Simulation summary

When BiSbO4 (C2/c) is measured, the volume is 12.86 Å³/atom (293 K, diffraction). We ran LAK on BiSbO₄ (I4₁/amd) and found that its cell volume per atom is 16.1 Å³/atom.